{"formula": "AsCaNaO₄", "sg": "Pnma, no. 62", "case": "+3% isotropic strain within the (001) plane", "xc": "PET-OMat-S (machine-learned potential)", "lowest optical phonon at the zone centre (negative if imaginary) [cm⁻¹]": 74.57}
{"formula": "HfO₄Zr", "sg": "P-4m2, no. 115", "case": "+0.8% isotropic strain within the (001) plane", "xc": "LDA", "energy relative to the unstrained cell [meV/atom]": 2.613, "mean in-plane stress, positive in tension [GPa]": 4.816}
{"formula": "FeNiPt", "sg": "P3m1, no. 156", "case": "+2% isotropic strain within the (0001) plane", "xc": "SevenNet-l3i5 (machine-learned potential)", "volume [Å³ per atom]": 13.0}
{"formula": "Au3Cu", "sg": "Pm-3m", "case": "+2% uniaxial strain along [001]", "xc": "r²SCAN", "density of states within about 0.2 eV of the Fermi level [states/eV per atom]": 0.311, "mean Fermi velocity [10⁵ m/s]": 9.071, "energy relative to the unstrained cell [meV/atom]": 1.246, "uniaxial stress, positive in tension [GPa]": 1.342}
{"formula": "ClLuO", "sg": "P4/nmm, no. 129", "xc": "PBE", "remark": "doubtful", "hole mass (harmonic mean over directions) [m_e]": 1.108}
{"formula": "Ge₃Si", "sg": "P3m1, no. 156", "case": "+2.4% strain applied along the [1-100] axis", "xc": "PET-OMAD-S (machine-learned potential)", "volume [Å³ per atom]": 22.2}
{"formula": "rock-salt SeSn", "sg": "Fm-3m, no. 225", "xc": "r²SCAN+rVV10", "volume [Å³ per atom]": 26.8, "experiment": "volume = 27.27 Å³/atom (diffraction)"}
{"formula": "HfO₆Pb₂Sn", "sg": "I4/m, no. 87", "case": "+0.8% isotropic strain within the (100) plane", "xc": "SevenNet-l3i5 (machine-learned potential)", "volume [Å³ per atom]": 14.2}
{"formula": "O₆ThTi₂", "sg": "C2/m, no. 12", "case": "+1% strain applied along the [001] axis", "xc": "r²SCAN", "remark": "without LO-TO splitting", "highest zone-center phonon frequency [cm⁻¹]": 753, "experiment": "unstrained O6ThTi2 (brannerite (monoclinic), C2/m): highest zone-centre phonon = 765 cm⁻¹ (ceramic, Raman spectroscopy)"}
{"formula": "Li₂Mn₃O₈Sb", "sg": "C2/m, no. 12", "xc": "PBE", "mean distance from the Sb site to its 6 nearest neighbours [Å]": 2.024}
{"formula": "PtS₂Se₂Zr", "case": "atomically thin sheet", "xc": "MS2", "remark": "doubtful", "electron affinity [eV]": 5.16}
{"formula": "Ge₂SrZn₂", "sg": "I4/mmm, no. 139", "case": "-1% strain applied along the [100] axis", "xc": "PBE", "density of states within about 0.2 eV of the Fermi level [states/eV per atom]": 0.242}
{"formula": "S₅SeTi₃", "case": "atomically thin sheet", "xc": "r²SCAN", "ionization potential [eV]": 5.83}
{"formula": "rhombohedral BiFeO₃", "sg": "R3c, no. 161", "case": "under biaxial strain of +3.6% in the (0001) plane, other dimensions fixed", "xc": "MACE-MPA-0 (machine-learned potential)", "energy relative to the unstrained cell [meV/atom]": 30.34, "mean in-plane stress, positive in tension [GPa]": 9.392}
{"formula": "Cd₃Ni₃Se₄", "sg": "Pm, no. 6", "xc": "PBEsol", "formation energy [eV per atom]": -0.21}
{"formula": "CdCuS2", "sg": "R3m", "case": "on the lattice of CdMnS2", "xc": "r²SCAN", "theoretical band gap [eV]": 0.00}
{"formula": "B2 MnZn", "sg": "Pm-3m, no. 221", "xc": "RPBE", "volume [Å³ per atom]": 14.4, "experiment": "volume = 14.47 Å³/atom (diffraction)"}
{"formula": "ferroelectric LiNbO3", "sg": "R3c", "xc": "PBEsol", "volume [Å³ per atom]": 10.5, "experiment": "volume = 10.62 Å³/atom (diffraction)"}
{"formula": "In₂NP", "sg": "P-3m1, no. 164", "xc": "PBEsol", "formation energy [eV per atom]": 0.34}
{"formula": "CrO₂Pd", "sg": "C2/m, no. 12", "xc": "r²SCAN", "density of states within about 0.4 eV of the Fermi level [states/eV per atom]": 0.150, "largest spin moment on one atom [μB]": 2.248, "experiment": "CrO2Pd (delafossite, R-3m): ordered moment = 2.2 μB (single crystal, for Cr, 2 K, single-crystal neutron diffraction)"}
{"formula": "GaAlSb2", "sg": "Cm", "case": "-1.6% uniaxial strain along [001]", "xc": "LDA", "volume [Å³ per atom]": 28.1}
{"formula": "YCo2Ge2", "sg": "I4/mmm", "xc": "RPBE", "volume [Å³ per atom]": 16.3}
{"formula": "GeO₄Si", "sg": "I-4, no. 82", "case": "under biaxial strain of +2.25% in the (001) plane, other dimensions fixed", "xc": "PBE", "energy relative to the unstrained cell [meV/atom]": 2.015, "mean in-plane stress, positive in tension [GPa]": 1.230}
{"formula": "Mg₈S₇Se", "sg": "P3m1, no. 156", "xc": "PBEsol", "formation energy [eV per atom]": -1.39}